Simulation summary

Formula  Space group  System  Functional  Remark  Result  experiment
hcp Ag  -  (0001) slab, 7.3 Å thick film  DFT (PBE)  -  mean distance to the nearest neighbour 2.920 Å; distance between the film's outermost nuclei 4.754 Å; shortest distance between two atoms 2.920 Å  -
AsGa  -  (1 1 0) slab, 4.1 Å thick film  DFT (PBE)  -  mean distance to the nearest neighbour 2.428 Å; distance between the film's outermost nuclei 2.531 Å; shortest distance between two atoms 2.428 Å  -
Al<sub>7</sub>CoTi<sub>4</sub>  Pmmm, no. 47  -  DFT (r2SCAN)  not the ground state  density of states within about 0.4 eV of the Fermi level 0.518 states/eV per atom; spin polarisation near the Fermi level -9.59 %; largest spin moment on one atom 1.689 μB  -
face-centered cubic Li  -  -  DFT (PBE)  -  volume 20.8 Å³ per atom  volume 21.35 Å³/atom (diffraction)
HgMgS<sub>4</sub>Zn<sub>2</sub>  P3m1, no. 156  point defect N<sub>S</sub> (next to 1 Hg and 3 Zn), 6.25% N-doped  hybrid DFT (HSE06)  -  calculated widest gap near the Fermi level 2.167 eV; calculated gap between filled and empty levels 0.000 eV  -
1T-CNb<sub>2</sub>S<sub>2</sub>  -  2D form, thickness of 3 layers  DFT (r2SCAN)  -  work function 5.71 eV  -
Ni<sub>3</sub>Ta  Pmmn, no. 59  (1 0 0) slab, 4.2 Å thick film  vdW-DF-cx  -  work function 4.61 eV  -
CuPt-ordered AsGa<sub>2</sub>P  -  (11-20) slab, 4.0 Å thick film  MACE-MPA-0 (machine-learned potential)  -  surface energy 0.58 J/m²  -
SnGe2O6  C2/c  -  hybrid DFT (HSE06)  -  calculated widest gap near the Fermi level 4.224 eV; calculated gap between filled and empty levels 4.224 eV  -
V4Zn5  I4/mmm  In substituting for Zn (8-fold site), 6.67% In  DFT (PBEsol)  -  lattice constant a 8.768 Å; lattice constant c 3.181 Å; mean distance from the doped site to its 8 nearest neighbours 2.698 Å; change in volume per atom 2.118 %  -
half-Heusler MnNiSb  -  (1 1 0) slab, 4.1 Å thick film  DFT (LDA)  -  work function 4.40 eV  -
GeBi2S2Te2  -  P substituting for S (6-fold site) in a sheet, 1 in 8  DFT (LDA)  doubtful  net spin moment of the cell 0.000 μB; largest spin moment on one atom 0.000 μB  -
B<sub>2</sub>PSb  P3m1, no. 156  -  HSE03  -  calculated band gap 0.81 eV  -
B1 BaSe  -  (0 0 1) slab, 6.6 Å thick film  TPSS  -  ionization potential 4.15 eV  BaSe (cubic, Fm-3m): ionisation energy 4.7 eV (298 K, photoelectric threshold)
4H-CSi  P6<sub>3</sub>mc, no. 186  -  DFT (PBE)  -  calculated widest gap near the Fermi level 2.237 eV; calculated gap between filled and empty levels 2.237 eV  band gap 3.3 eV (4H, indirect)
AlGa<sub>2</sub>P<sub>3</sub>  I-4m2, no. 119  (1 0 0) slab, 3.9 Å thick film  HSE06@PBE  -  electron affinity 3.41 eV  -
NaLiCO3  C2/m  -  DFT (PBE)  -  volume 11.5 Å³ per atom  NaLiCO3 (P1): volume 10.78 Å³/atom (295 K, diffraction)
Ga3Al5N8  P3m1  Pb substituting for Ga (site 2 of 3), 16.7% Pb  DFT (PBEsol)  doubtful: the moment doesn't fit the electron count, so bands are partly filled on this k-mesh  net spin moment of the cell 0.618 μB; largest spin moment on one atom 0.181 μB  -
HfTiNbN3  I4mm  neutral N vacancy (next to 4 Hf, 1 Nb and 1 Ti), 30-atom cell  r2SCAN+rVV10  -  density of states within about 0.4 eV of the Fermi level 0.361 states/eV per atom  -
Al3GaN4  P-43m  -  DFT (r2SCAN)  -  shear modulus (Hill average) 124.2 GPa; Young's modulus (Hill average) 310.4 GPa; energy of mixing from GaN and AlN in the F-43m structure 0.279 meV/atom; Poisson's ratio (Hill average) 0.249; Vickers hardness (empirical estimate) 18.76 GPa; longitudinal speed of sound in a polycrystal 9.611 km/s  -
CuAu-type InMg  -  (1 1 0) slab, 4.6 Å thick film  DFT (LDA)  doubtful: it includes the strain energy of another functional's geometry  surface energy 0.71 J/m²  -
BiCl<sub>4</sub>Tl  Cmmm, no. 65  -  DFT (PBE)  -  calculated band gap 1.59 eV  -
Hf<sub>3</sub>O<sub>8</sub>Zr  P1, no. 1  -  RPBE  doubtful: it includes the strain energy of another functional's geometry  energy of mixing from HfO2 and ZrO2 in the P21/c structure -0.526 meV/atom  -
BiSbSe<sub>3</sub>  Pnma, no. 62  -  PBEsol+D3(BJ)  -  calculated band gap 0.85 eV  -
Mo<sub>2</sub>Nb<sub>2</sub>S<sub>3</sub>Se<sub>3</sub>  Pm, no. 6  -  DFT (r2SCAN)  -  density 6.314 g/cm³; mean distance to the nearest neighbour 2.461 Å; lattice constant a 6.413 Å; lattice constant b 3.345 Å; lattice constant c 9.023 Å; β of the conventional cell 105.1 °  -
L10 FeNi  -  -  DFT (LDA)  -  volume 10.3 Å³ per atom  volume 11.49 Å³/atom (diffraction)
GeSi2N4  Pm  neutral Si vacancy (site 2 of 4), 28-atom cell  DFT (PBE)  doubtful  largest spin moment on one atom 0.678 μB  -
Nb<sub>2</sub>O<sub>8</sub>SrZr  C2, no. 5  -  MACE-MPA-0 (machine-learned potential)  -  energy of formation -3.02 eV per atom  -
orthorhombic GePt  -  (1 0 0) slab, 11.5 Å thick film  DFT (PBEsol)  -  density of states within about 0.2 eV of the Fermi level 0.326 states/eV per atom  -
Ge<sub>2</sub>Si<sub>3</sub>  C2/m, no. 12  neutral point defect V<sub>Ge</sub> (next to 4 Ge), 30-atom simulation cell  GFN1-xTB (tight binding)  -  calculated gap between filled and empty levels 0.000 eV  -
AgMg<sub>2</sub>  I4/mmm, no. 139  (0 0 1) slab, 10.1 Å thick film  DFT (PBEsol)  -  density of states within about 0.2 eV of the Fermi level 0.323 states/eV per atom  -
rock-salt InN  -  (0 0 1) slab, 18.6 Å thick film  DFT (LDA)  -  calculated band gap 0.00 eV  bulk InN (P63mc): band gap 0.69 eV